Calculated properties

Within r2SCAN, PbMgS2 [P3m1] is found to have an atomic volume of 28.2 Å³/atom.
Within vdW-DF2, Fe1 I1 Y1 [#164] is found to have a mean density of states in a window of roughly ±0.2 eV centred on E$_F$ of 0.534 states/eV per atom, a spin polarization near the Fermi level of -9.66 % and a largest local magnetic moment (spin contribution) of 1.379 μB.
Within PBEsol, Hf2 O6 Rb1 Sc1 [#123] is found to have a hole effective mass (harmonic mean over directions) of 1.873 m0, a polycrystalline shear modulus in the Voigt-Reuss-Hill approximation of 81.13 GPa, an E$_{VRH}$ of 206.3 GPa, an elastic constant C$_{11}$ of 307.8 GPa and an elastic constant C$_{12}$ of 85.65 GPa.
Ca1 Cd1 O6 Se1 Zn1 [#146] (keeping the CaZnCdTeO$_6$ lattice) was studied in HSE06, where its average nearest-neighbor distance equals 1.947 angstrom and its mean bond length between the Se site and its 6 nearest neighbours equals 1.828 angstrom.
Within r2SCAN+rVV10, CrBrI2 [Amm2] (remark: not the ground state) is found to have an atomic volume of 33.4 Å³/atom.
MgAu8 [I4/mmm] was studied in EAM (force field), where its lowest zone-center optical phonon frequency (negative if imaginary) equals 54.55 1/cm.
Within SevenNet-0 (machine-learned potential), Be1 Hg3 S1 Te3 [#160] is found to have an enthalpy of formation of -0.17 eV per atom.
TaRhCoCu [F-43m] was studied in PBEsol, where its enthalpy of formation equals -0.25 eV per atom.
In the lab, SiO2 (P3121) shows a volume of 12.58 Å³/atom (diffraction). Within r2SCAN-L, pyrite-type SiO$_2$ is found to have an atomic volume of 7.4 Å³/atom.
Within HSE06+D3(BJ), Mo1 Nb2 S8 W1 [#25] is found to have a mean density of states in a window of roughly ±0.4 eV centred on E$_F$ of 0.321 states/eV per atom.
Rh4 Y3 Zr1 [#123] (biaxial ε$_∥$ = -2%, (001) plane) was studied in r2SCAN, where its length of lattice vector a equals 3.283 angstrom, its c lattice constant equals 14.14 angstrom, its density ρ equals 8.385 g/cm³, its average nearest-neighbor distance equals 2.868 angstrom, its minimum first-shell coordination distance d$_{min}$ of Y equals 2.909 angstrom and its longest Y bond length in the first coordination shell equals 3.564 angstrom.
Within LDA, C10H6S2 [P-1] is found to have a m$_e$* of 1.70 m0.
Within PBEsol, Sb3 Te4 [#176] (keeping the Sb$_3$Se$_4$ lattice) is found to have a calculated energy gap of 0.00 eV.
Within HSE06, Ge2 Hg1 S2 Te1 [#164] (under 1.5 GPa pressure) (remark: doubtful) is found to have a calculated minimum vertical band gap of 1.163 eV.
Cu2 Rb2 S1 Te1 [#38] (under uniaxial strain of -3% in the [010] direction) was studied in PBEsol, where its strain energy E$_s$ equals 2.262 meV/atom and its σ (uniaxial, tension positive) equals -0.564 GPa.
Au2 Bi1 In1 Sn1 [#12] was studied in MACE-MPA-0 (machine-learned potential), where its bulk modulus K equals 51 GPa.
Within PBEsol, Mn1 Ni5 [#189] (biaxial ε$_∥$ = -1.5%, (0001) plane) is found to have a length of lattice vector a of 4.220 angstrom, a c lattice constant of 4.061 angstrom, a density ρ of 9.239 g/cm³, an average nearest-neighbor distance of 2.425 angstrom, a minimum first-shell coordination distance d$_{min}$ of Ni of 2.414 angstrom and a longest Ni bond length in the first coordination shell of 2.485 angstrom.
In2 S4 Sc1 [#166] was studied in r2SCAN+D3(BJ), where its density ρ equals 3.978 g/cm³, its average nearest-neighbor distance equals 2.510 angstrom, its length of lattice vector a equals 3.876 angstrom, its c lattice constant equals 38.78 angstrom and its d$_{avg}$ (S site to first-shell neighbours) equals 2.553 angstrom.
Ir1 Se2 [#166] was studied in rev-vdW-DF2, where its ⟨v$_F$⟩ equals 3.000 10⁵ m/s.
Within MS1, Ir3 Si1 [#140] (biaxial ε$_∥$ = +4.5%, (001) plane) is found to have a mean density of states in a window of roughly ±0.2 eV centred on E$_F$ of 0.785 states/eV per atom, a strain energy E$_s$ of 77.21 meV/atom and an average in-plane stress (σ$_{xx}$ + σ$_{yy}$)/2 (tensile > 0) of 17.99 GPa.
Within PBEsol+D3(BJ), Cd2 Ge1 P3 Sb1 Si1 [#1] is found to have a m$_e$* of 0.10 m0.
Within PBEsol+SOC, Cu1 Fe1 Ga2 [#123] is found to have a net magnetization of 0.36 μB/atom.
Within r2SCAN, Ag5 Cu3 [#10] is found to have a minimum first-shell coordination distance d$_{min}$ of Cu of 2.487 angstrom and a longest Cu bond length in the first coordination shell of 3.103 angstrom.
Cu1 I1 Ni2 O6 [#146] was studied in BEEF-vdW, where its mean density of states in a window of roughly ±0.2 eV centred on E$_F$ equals 0.375 states/eV per atom, its spin polarization near the Fermi level equals -39.48 % and its largest local magnetic moment (spin contribution) equals 1.551 μB.